HSE06 hybrid DFT run on Bi2O2Te (I4/mmm) (remark: doubtful) finished: computed bandgap = 0.4 eV
evGW@r²SCAN run on Sr3Sb2O8 (R-3m) (remark: doubtful: the differences between the cells may be largely numerical noise or rounding) finished: computed bandgap = 5.7 eV
r2SCAN meta-GGA run on Li7TaO6 (R3) finished: computed bandgap = 5.0 eV
DFT (PBEsol) run on ordered TiSi0.5Ge1.5 (C2) finished: computed bandgap = 0.0 eV
GW (G₀W₀@r²SCAN) run on K2TeBrCl5 (I4mm), uniaxial [100] strain of -2.4% finished: computed bandgap = 4.0 eV
HSE06 hybrid DFT run on Hf4Ti2SiGe3 (Amm2), -1.2% uniaxial strain along [100] finished: computed bandgap = 0.0 eV
HSE12 run on BaGeAs2O8 (C2/m), (001) plane strained biaxially by +1.6%, remaining dimensions unchanged finished: computed bandgap = 5.3 eV
r2SCAN meta-GGA run on MnWCo3 (Cc), using the TaWCo3 cell parameters finished: computed bandgap = 0.0 eV
TPSSh run on H8Co3P2O12 (P2_1/c) finished: computed bandgap = 3.2 eV
AM05 run on BiMnO3 (C2/c), no spin finished: computed bandgap = 0.0 eV; vs lab value: BiMnO3 (monoclinic distorted perovskite, C2/c): band gap 0.9 eV (powder, soft X-ray emission and absorption)
M06-SX run on Sr2BaPBi (P4/mmm) (remark: doubtful: the gap is so narrow that the bands may be crossed or inverted) finished: computed bandgap = 0.1 eV
DSH run on Ca2H3Br (P-3m1), uniaxial [0001] strain of -0.8% finished: computed bandgap = 3.3 eV